Calculated properties

tetragonal YTi2Mn3 (P4/mmm) by MACE-MPA-0 (machine-learned potential) (remark: without LO-TO splitting) => highest phonon wavenumber at q = 0 (without LO–TO splitting) 201 1/cm
rhombohedral YAgSeTe (R-3m) by PET-OMat-S (machine-learned potential) => modulus of rigidity (Hill average) 14.27 GPa, E_Hill 39.13 GPa, C11 66.67 GPa, C12 46.88 GPa, C13 38.48 GPa, C33 75.89 GPa
trigonal Mg2ZnO3 (P3m1), at 12 gigapascals by DFT-LDA => V/N 10 A^3/atom
hexagonal ScAgSn (P-6m2), cell parameters taken from ScAgGa by HSE => computed band gap 0.0 eV
zinc aluminate spinel, (110) biaxial strain, ε = -3% by GGA-PBEsol (remark: without LO-TO splitting) => highest phonon wavenumber at q = 0 (without LO–TO splitting) 789 1/cm [experiment: unstrained ZnAl2O4 (Fd-3m): highest zone-centre phonon 758 cm⁻¹ (single crystal, Raman)]
TaRh2 (P-1) by rev-vdW-DF2 => average DOS within approximately ±0.4 eV of the Fermi level 0.626 states/eV per atom
trigonal Hf2SnS4Se2 (P-3m1) by HSE06+D3 => lattice parameter along the a axis 3.680 Å, lattice constant c 18.52 Å, mass per unit volume 5.826 g cm⁻³, average nearest-neighbor distance 2.586 Å, minimum first-shell coordination distance d_min of Hf 2.546 Å, largest Hf–ligand distance in the first coordination shell 2.547 Å
monoclinic scandium niobate (ScNbO4) (C2/c) by rev-vdW-DF2 (remark: doubtful: it includes the strain energy of another functional's geometry) => heat of formation -3.2 eV/atom